{"compound": "SnAg2BaS4", "space_group": "I222", "method": "MS2", "lattice constant a [Å]": 6.825, "lattice constant b [Å]": 7.254, "lattice constant c [Å]": 8.195, "measured": "a = 6.854, b = 7.127, c = 8.117 Å (diffraction, on the paper's own axes)"}
{"compound": "chalcopyrite zinc silicon arsenide", "space_group": "I-42d", "system": "at the r2SCAN geometry", "method": "PBEsol", "remark": "on the structure from r²SCAN", "electronic permittivity": 13.1, "measured": "electronic permittivity 10.308 (in the basal plane)"}